Simulation summary

crystal, space group, case, expt., theory, remark, result
Al₈Mn₃O₁₈, P1̄, -, -, r²SCAN+U, -, energy of formation -2.90 eV per atom
SiTeS, P2₁/c, -, -, r²SCAN+D4, -, volume 29.6 Å³ per atom
FeNa₂CsF₆, C2/m, -, -, r²SCAN+U, -, volume 19.1 Å³ per atom
ZnTeO₃, Pbca, -, "density 5.31 g/cm³ (experimental, not X-ray density)", r²SCAN, -, density 5.56 g/cm³; energy above competing phases 0 meV/atom; cohesive energy 3.78 eV/atom
L12 LuPt3, Pm-3m, -, -, PBE, -, net moment 0.00 μB per atom
CsKBiAs, P212121, -, -, r²SCAN+rVV10, -, computed band gap 0.49 eV
KMn4O8, C2/m, -, -, r²SCAN+U, -, density 3.40 g/cm³; energy above competing phases 30 meV/atom
Ni3S2, Im-3m, no spin, Ni3S2 (R32): volume 13.50 Å³/atom (diffraction), r²SCAN, -, volume 13.1 Å³ per atom
VNa₂RbO₄, Pmn2₁, -, -, r²SCAN, -, net moment 0.00 μB per atom
FeBr2, Pnma, -, "FeBr2 (P-3m1): volume 25.63 Å³/atom (293 K, diffraction)", r²SCAN+U+rVV10, -, volume 25.1 Å³ per atom
sulvanite VCu₃S₄, P4̄3m, -, -, r²SCAN, -, energy of formation -0.72 eV per atom
Mn₂PaP₂, Pnma, -, -, r²SCAN, -, density 8.06 g/cm³; cohesive energy 4.74 eV/atom; states at Fermi level 0.635 per eV per atom
RaN₆, I422, -, -, DD-RSH-CAM with spin-orbit coupling, -, computed excess of the least direct gap over the band gap by DD-RSH-CAM 0.15 eV
ZrCl, P-3m1, -, -, HSE06, -, computed band gap 0.00 eV
Ni7O8, Fm-3m, transition: Néel, -, "r²SCAN+U fit to orders, Monte Carlo", -, Néel temperature by the fit to orders 302 K
ZnMn₃CsSb₃, Pma2, -, -, r²SCAN, -, density 5.31 g/cm³; energy above competing phases -8 meV/atom; cohesive energy 2.77 eV/atom
PdHgCs₂F₆, P4/mmm, -, -, r²SCAN, -, volume 18.0 Å³ per atom
SnFe₇N₂, P4/mmm, -, -, PBE, -, density 8.08 g/cm³; energy above competing phases 23 meV/atom; cohesive energy 4.84 eV/atom; states at Fermi level 0.80 per eV per atom
Ga₄MnP₅, I4̄, -, -, r²SCAN, -, net moment 0.40 μB per atom
Co₂Th₃Si₂, Immm, -, -, PBE, -, density 9.79 g/cm³; energy above competing phases 59 meV/atom; cohesive energy 6.00 eV/atom; states at Fermi level 0.81 per eV per atom
InZnGd, P6₃mc, -, -, PBE, -, computed band gap 0.00 eV
VCrFeO₇, C2/m, -, -, r²SCAN+U, -, volume 14.4 Å³ per atom
FeFrF₄, P4/mmm, -, -, r²SCAN+U, -, net moment 0.00 μB per atom
MgSm₂S₄, Fd3̄m, -, -, PBE, 4f moments left out, net moment 0.00 μB per atom